First-principles data

Within DFT-PBEsol, a neutral N vacancy in ZrMoN2 [P-6m2] (36-atom cell) is found to have a mean radial displacement of the defect's first coordination shell (positive outward) of 0.007 Å and a largest displacement of a host atom of 0.071 Å.
Mn substituting for Mo in W2MoSi6 [C222] (1 of 4 replaced) was studied in DFT-PBEsol, where its substitution energy E_sub equals 0.98 eV.
Within DFT-PBEsol, Si substituting for Ga in GaAs [P3m1] (1 of 18 replaced) (remark: doubtful) is found to have a substitution energy E_sub of 1.06 eV.
When Ge3N4 (phase not stated) is measured, the formation enthalpy is -15.1 kcal/mol (298 K). Within PBE+D3, beta-Ge3N4 is found to have a formation energy per atom of -0.08 eV/atom.
Experiment gives Al0.40Ga0.60As (alloy, F-43m) a band gap of 1.92 eV (film, 296 K, band-edge photoluminescence peak energy, composition by AES). Ga3Al2As5 [Cm] was studied in WC, where its calculated largest eigenvalue gap in the neighborhood of the Fermi level equals 0.690 eV and its calculated E_gap (HOMO-LUMO) equals 0.690 eV.
An ultrathin sheet of WMoS4 [Cm] (2-layer slab) was studied in DFT-PBE (remark: doubtful), where its ionization potential (IP) equals 5.37 eV.
SnGeSeTe (11-20) [R3m] (10.6 Å thick film) was studied in DFT-PBE, where its electron affinity equals 4.12 eV.
Within DFT-r2SCAN, Zn substituting for In (site 8 of 8) in In8N7As [Cm] (dopant: Zn, 12.5%) (remark: doubtful) is found to have a density of states within about 0.4 eV of the Fermi energy of 0.150 states/eV per atom.
Ba3Ta2O8 [R-3m] was studied in DFT-PBEsol, where its average volume per atom equals 17.3 Å3/atom.
A neutral vacancy on the Si sublattice (next to 1 Ge, 1 Si and 2 Sn) in Sn2GeSi9 [P31m] (36 atoms per supercell, pure elements as reference) was studied in AM05 (remark: doubtful: it includes the strain energy of another functional's geometry), where its E_form equals 1.51 eV.
Within DFT-PBEsol, NaLaTe2 (10-10) [R-3m] (5.3 Å thick film) is found to have an electron affinity of 3.99 eV.
ZrTiO4 (1 0 0) [I-4m2] (9.7 Å thick film) was studied in DFT-PBEsol, where its γ_surf equals 0.80 J/m².
Ir2NiSi6 [Immm] was studied in DFT (LDA), where its formation energy per atom equals -0.54 eV/atom.
As measured, BaFI (P4/nmm) has a = 4.654, c = 7.962 Å (PbFCl type, single crystal, X-ray diffraction). As measured, BaFI (P4/nmm) has a density of 5.45 g/cm³ (Eu-doped). matlockite-type BaFI was studied in DFT-PBEsol, where its lattice parameter along the a axis equals 4.613 Å, its c lattice constant equals 7.897 Å, its D_calc equals 5.598 g/cm^3, its average distance from each atom to its closest neighbor equals 2.969 Å and its mean separation ⟨d⟩ between iodine and its 18 closest neighbors equals 3.949 Å.
When bulk CsBr (Pm-3m) is measured, the band gap is 7.3 eV. B2 CsBr (1 1 0) (12.0 Å thick film) was studied in r²SCAN+D3(BJ), where its calculated direct band gap equals 4.778 eV.
Mn substituting for Si (next to 3 Ge and 1 Si) in SnSi3Ge4 [P3m1] (1 of 12 replaced) was studied in DFT-PBE, where its density of states within about 0.4 eV of the Fermi energy equals 0.145 states/eV per atom, its spin polarization around the Fermi energy equals 27.89 %, its net spin magnetization integrated over the cell equals 3.508 Bohr magnetons and its maximum atom-resolved spin moment equals 3.277 Bohr magnetons.
Within DFT (LDA), PtPdSi2 (1 0 0) [Pmn2_1] (7.1 Å thick film) (remark: doubtful: it includes the strain energy of another functional's geometry) is found to have a γ_surf of 1.70 J/m².
Within DFT-r2SCAN, Ta3Se2S2 [Cm] (remark: doubtful: it includes the strain energy of another functional's geometry) is found to have a Ta3S4–Ta3Se4 mixing energy (C2/m endmembers as reference) of 12.71 meV atom⁻¹.
Experimentally, unstrained Si (4-layer polytype, P63/mmc) has a band gap of 1.2 eV (optical transmission). hexagonal diamond Si [P63/mmc] (under -1.5% of biaxial strain in the (0001) plane) was studied in LAK, where its calculated largest eigenvalue gap in the neighborhood of the Fermi level equals 1.006 eV and its calculated E_gap (HOMO-LUMO) equals 1.006 eV.
When bulk CsCl (Pm-3m) is measured, the band gap is 8.2 eV. Within DFT-HSE06, NaCl-type CsCl (0 0 1) (14.2 Å thick film) is found to have a calculated direct band gap of 5.761 eV.
Ca3Hg2 (1 0 0) [P4/mbm] (16.7 Å thick film) was studied in DFT-PBEsol, where its average distance from each atom to its closest neighbor equals 3.142 Å, its height difference between the highest and lowest nuclei in the film equals 14.99 Å and its smallest interatomic separation equals 3.054 Å.
HfZrN2 [P-6m2] was studied in DFT-PBEsol, where its formation energy per atom equals -1.93 eV/atom.
In the lab, PbS (Fm-3m) shows a longitudinal speed of sound of 3460 m/s (NaCl type), a transverse speed of sound of 1910 m/s (NaCl type) and a Debye temperature of 229 K (rock salt, 300 K). Within MACE-MPA-0 (machine-learned potential), rock-salt PbS is found to have an aggregate compressional wave velocity VP of 3.387 km/s, an isotropic aggregate VS of 1.861 km/s and a Debye temperature from elastic constants of 205.2 K.
A neutral vacancy on the Ge sublattice (site 5 of 6) in Ge6Si [C2/m] (42 atoms/cell) was studied in PBE0 (remark: doubtful), where its net spin magnetization integrated over the cell equals 1.993 Bohr magnetons.